r2SCAN shifted to the HSE06 gap run on Na2TiSb2S6 (#12) finished: real part of the refractive index for E ∥ a at 589 nm = 1.54, index of refraction along b at a wavelength of 589 nm = 1.65, refractive index n for 589 nm light polarised normal to (001) = 2.77
DFT-r2SCAN run on MgAu2 (#12) finished: average Bader volume per Mg atom = 5.7 Å3, average Bader volume per Au atom = 23.3 Å3
r2SCAN+rVV10 shifted to the HSE06 gap run on C8H8O3S (P21/c) finished: refractive index n (λ → ∞) = 1.76, optical permittivity ε_opt = 3.11, real refractive index (589 nm) = 1.81, double refraction at long wavelengths = 0.217, optical anisotropy Δn (589 nm) = 0.250, Abbe number V_d = 23
DFT-r2SCAN run on Zn2Ga2Al3 (#2) finished: V_zz(Zn) = 1.68 ×10²¹ V/m², Zn quadrupolar asymmetry parameter η_Q = 0.07, size of the Zn NMR quadrupolar coupling C_Q = 4.96 MHz, max. NQR freq. (Zn) = 1.49 MHz, V_zz(Ga) = -1.45 ×10²¹ V/m², Ga quadrupolar asymmetry parameter η_Q = 0.95
DFT-r2SCAN run on YScIn2 (#123) finished: C_abs/V of a small sphere in water (400–700 nm) = 15 μm²/μm³, C_abs/V of a small sphere in water (700–1350 nm) = 7.1 μm²/μm³
DFT-HSE06 run on CaY2S4 (#63) finished: calculated direct band gap = 2.58 eV, calculated E_g^SOC = 2.23 eV
DFT-HSE06 run on K3BaCu7S6 (C2/m) finished: calculated direct band gap = 1.16 eV, calculated E_g^SOC = 1.11 eV
r2SCAN+U+rVV10 run on ordered TiI1.5Cl0.5 (#31) finished: formation energy relative to the convex hull = 27 meV/atom, volumetric mass density = 4.36 g/cm³, energy of formation including the spin-orbit interaction = -1.194 eV per atom
DFT-r2SCAN run on LaCu4Al6 (#187) finished: formation enthalpy = -0.37 eV per atom
DFT-r2SCAN run on BaGa2As2O7 (#155) finished: electron effective mass in the ab plane = 1.4 m_e, electron effective mass m_e* along the c direction = 7.8 m_e
DFT-r2SCAN run on CoMnN2 (#160) finished: nearest-neighbour bond length d(Mn–N) = 1.75 Å, nearest-neighbour bond length d(Co–N) = 1.89 Å
DFT-r2SCAN run on La2Pd3CuZn4 (P-4m2) finished: nearest-neighbour bond length d(Cu–Zn) = 2.49 Å, nearest-neighbour bond length d(Pd–Zn) = 2.49 Å, nearest-neighbour bond length d(La–Pd) = 3.28 Å
DFT-r2SCAN run on SmMn4Al8 (#139) finished: atomic volume = 15.7 Å3/atom
DFT-r2SCAN run on SrPt2Zn3 (P6/mmm) finished: interband contribution to ε_2 at 0.5 eV = 108, interband contribution to ε_2 at 0.75 eV = 36, interband contribution to ε_2 at 1 eV = 25, interband contribution to ε_2 at 1.25 eV = 24, interband contribution to ε_2 at 1.5 eV = 16, interband contribution to ε_2 at 2 eV = 9.1
DFT-r2SCAN run on Li2U4W4O25 (#15) finished: atomic volume = 14.0 Å3/atom; vs lab value: volume = 13.92 Å³/atom (diffraction)
DFT-r2SCAN run on ordered AcMg0.75Cd0.25 (#123) finished: real relative permittivity (n² − k²) at 633 nm = -7.8, imaginary permittivity ε″ at 633 nm = 24